Computed values

Compound  Space group  System  Functional  Remark  Result  experiment
matlockite-type SrFBr  -  (100) slab, 4.2 Å film  PBE0@PBE  -  electron affinity 1.69 eV  -
GaAlN2  R-3m  (11-20) surface, 7.3 Å film  DFT-PBEsol  -  work function 4.69 eV  -
Mo2S3Se  Pm  sheet, 2 layers  DFT (LDA)  doubtful  electron affinity 5.03 eV  -
NiAg  P4/mmm  -  DFT-PBE  doubtful: it includes the strain energy of another functional's geometry  energy of mixing from Ni and Ag in the Fm-3m structure 297.3 meV/atom  -
TiO (titanium monoxide)  P-62m  -  DFT-PBE  -  density of states within about 0.4 eV of the Fermi level 0.202 states/eV per atom  -
TiMoS4  P-6m2  As substituting for S (next to 3 Mo), 1 in 16  r2SCAN+D3(BJ)  -  substitution energy 1.91 eV  -
GeSi5N8  I-4  neutral N vacancy (next to 1 Ge and 2 Si), 28-atom cell  DFT (LDA)  -  net spin moment of the cell 0.999 μB; largest spin moment on one atom 0.065 μB  -
RuCoNiAl6  P3m1  (11-20) slab, 6.0 Å film  DFT-PBEsol  -  mean distance to the nearest neighbour 2.407 Å; distance between the film's outermost nuclei 4.273 Å; shortest distance between two atoms 2.368 Å  -
B11 TiCu  -  (100) slab, 6.2 Å film  DFT-PBE  -  surface energy 2.01 J/m²  -
Cd2SSe  R-3m  (11-20) surface, 8.0 Å film  optB86b-vdW  -  ionization potential 5.34 eV  -
AlGaAs2  Cm  (010) surface, 9.9 Å film  MACE-MPA-0 (machine-learned potential)  -  surface energy 0.56 J/m²  -
GaAlO3  R3c  neutral Al-on-Ga antisite defect (Al_{Ga}), 40-atom cell, from the pure elements  SevenNet-0+D3(BJ) (machine-learned potential)  -  formation energy -2.94 eV  -
ordered Ge0.5Si0.5O2  P21/c  (010) slab, 6.5 Å film  PBE+D3(BJ)  doubtful: it includes the strain energy of another functional's geometry  surface energy 1.29 J/m²  -
SrHF (strontium hydride fluoride)  F-43m  -  r2SCAN+D4  -  volume 16.3 Å³ per atom  -
cubic indium phosphide  F-43m  (110) slab, 4.2 Å film  HSE06@PBE  -  calculated band gap 2.46 eV  bulk InP (sphalerite, F-43m): band gap 1.35 eV (at Γ)
AlYO3  P3m1  N substituting for O (N_{O}) (next to 1 Al), 16.7% N  DFT (r2SCAN)  -  net spin moment of the cell 1 μB; largest spin moment on one atom 0.706 μB  -
PdAu  R-3m  (11-20) surface, 4.3 Å film  DFT-PBE  -  density of states within about 0.2 eV of the Fermi level 1.119 states/eV per atom  -
ordered NiGe0.5Si0.5  Pmc21  (010) slab, 5.6 Å film  DFT-PBE  doubtful: it includes the strain energy of another functional's geometry  surface energy 2.04 J/m²  -
rock-salt TiN  Fm-3m  (001) surface, 10.5 Å film  DFT-PBEsol  -  mean distance to the nearest neighbour 2.059 Å; distance between the film's outermost nuclei 8.538 Å; shortest distance between two atoms 1.992 Å  -
gamma-germanium nitride  Fd-3m  -  HSE06@PBE  -  calculated band gap 3.09 eV  -
HfSn2S3Se3  -  isolated sheet  hybrid DFT (HSE06)  doubtful: it includes the strain energy of another functional's geometry  energy of mixing from SnSSe and HfSSe as such sheets 15.77 meV/atom  -
L12 Fe3Ge  -  (111) slab, 6.2 Å film  PET-OMat-S (machine-learned potential)  -  surface energy 1.61 J/m²  -
CrMoCN  P3m1  (11-20) surface, 7.0 Å film  DFT-PBE  doubtful  mean distance to the nearest neighbour 1.958 Å; distance between the film's outermost nuclei 5.557 Å; shortest distance between two atoms 1.872 Å  -
CrPS4 (chromium thiophosphate)  C2/m  isolated sheet, 2 layers  DFT (LDA)  -  largest spin moment on one atom 2.895 μB  -
HfSnS3Se  P3m1  neutral Se-on-Sn antisite defect (Se_{Sn}), 24-atom cell, from the pure elements  rVV10  -  formation energy 2.05 eV  -
Hf3SnZr4S16  C2/m  -  rev-vdW-DF2  -  volume 22.1 Å³ per atom  -
Ti3VO8  Cmmm  neutral H interstitial (H_{i}), 24-atom cell  DFT-PBEsol  -  largest shift of a host atom 0.257 Å  -
CdZnSe2  R3m  (11-20) surface, 8.4 Å film  HSE06@PBE  -  calculated smallest direct gap 2.356 eV  bulk CdZnSe2 (alloy, F-43m): band gap 2.1 eV (experimental value quoted from Adachi's 2009 compilation)
rhombohedral tungsten disulfide  -  isolated sheet, 2 layers  PBE+D3(BJ)  doubtful  electron affinity 3.83 eV  -
CrTaO4 (chromium tantalate)  Cmmm  -  DFT-PBE  -  lowest optical phonon at the zone centre (negative if imaginary) 72.31 cm⁻¹  -
ordered Sn0.125Ge0.875  Pmm2  -  DFT (LDA)  -  density of states within about 0.4 eV of the Fermi level 0.059 states/eV per atom  -
ordered InP0.2As0.8  I-4m2  -  PET-MAD-S 1.6 (machine-learned potential)  -  elastic constant C44 34.00 GPa; Poisson's ratio (Hill average) 0.311; Vickers hardness (empirical estimate) 3.747 GPa; longitudinal speed of sound in a polycrystal 4.092 km/s; transverse speed of sound in a polycrystal 2.145 km/s; elastic Debye temperature 235.6 K  -